Simulation summary

YRu2Ge2 (I4/mmm) by DFT (r2SCAN) → theoretical density 8.213 g cm⁻³, average nearest-neighbor distance ⟨dNN⟩ 2.584 Å, lattice parameter along the a axis 4.242 Å, cell parameter along the c axis 9.804 Å, mean distance between the yttrium site and the 18 closest atoms 3.293 Å [measured: a = 4.225, c = 9.837 Å (diffraction)]
LaAuSe2 (Pnnm) by DFT-PBEsol → shear sound speed (polycrystalline) 1.374 km/s, θD from elastic constants 152.9 K
Li2O (Pnma), -1.2% (001) biaxial strain by hybrid DFT (HSE06) → calculated band-gap energy 7.67 eV [measured: unstrained Li2O (Fm-3m): band gap 8.0 eV (single crystal)]
IrPt7 (Fm-3m) by optB86b-vdW → DOS near EF (about ±0.2 eV) 1.751 states/eV per atom